- MnCo3 intermetallic (Pmmn): DFT-r2SCAN saturation magnetic polarisation J_s 2.23 T, spin polarization of the density of states at the Fermi level -69 % [expt.: Co0.75Mn0.25 (alloy, Fm-3m): saturation moment per atom 0.5 μB (magnetisation)]
- K4IrO6 (potassium iridium oxide) (R-3c): DFT-r2SCAN saturation magnetic polarisation J_s 0.063 T